Compound & Symmetry & Case & Functional & Remark & Highest phonon wavenumber at q = 0 (without LO–TO splitting) [cm^-1] & measured \\
\hline
wurtzite GaAs & - & (0001)-plane biaxial strain: -1.2% & DFT-LDA & without LO-TO splitting & 281 & GaAs (P63mc): highest zone-centre phonon 267 cm⁻¹ (nanostructure, Raman scattering at room temperature) \\
alpha-BiB3O6 & - & uniaxial strain ∥ [001]: -2.4% & DFT (PBEsol) & without LO-TO splitting & 1459 & unstrained BiB3O6 (C2): highest zone-centre phonon 1484 cm⁻¹ (single crystal, 300 K, polarized infrared reflectivity) \\
NiSi2 & P4/mmm & - & PET-OMat-S (machine-learned potential) & without LO-TO splitting & 479 & - \\
ZrSnS4 & - & sheet & MACE-MPA-0 (machine-learned potential) & without LO-TO splitting & 299 & - \\
MoS2 & - & atomically thin sheet, with the lattice vectors of MoSe2 & PET-OMAD-S (machine-learned potential) & without LO-TO splitting & 441 & - \\
rutile TiO2 & - & ε = -2.4% along [001], all other strain components zero & PBE+D3(BJ)-ATM & without LO-TO splitting & 814 & unstrained TiO2 (rutile, P42/mnm): highest zone-centre phonon 826 cm⁻¹ (Raman-active B2g mode) \\
Hg2SeTe & P3m1 & - & PET-OMat-S (machine-learned potential) & without LO-TO splitting & 146 & - \\
ordered Sc0.5Al0.5N & P4/mmm & (110) plane strained biaxially by +1.6%, remaining dimensions unchanged & r2SCAN meta-GGA & without LO-TO splitting & 618 & - \\
high-temperature clinoenstatite (MgSiO3) & C2/c & - & DFT (PBE) & without LO-TO splitting & 1033 & MgSiO3 (R-3): highest zone-centre phonon 802 cm⁻¹ (powder, 293 K, Raman spectroscopy) \\
AuSe2NbO7 & Cmcm & - & PBE+D3(BJ) & without LO-TO splitting & 888 & - \\
B2 CoAl & - & - & DFT (PBEsol) & without LO-TO splitting & 341 & - \\
cubic TiS2 & Fd-3m & +0.75% biaxial strain in the (001) plane & GFN1-xTB (tight binding) & without LO-TO splitting & 332 & - \\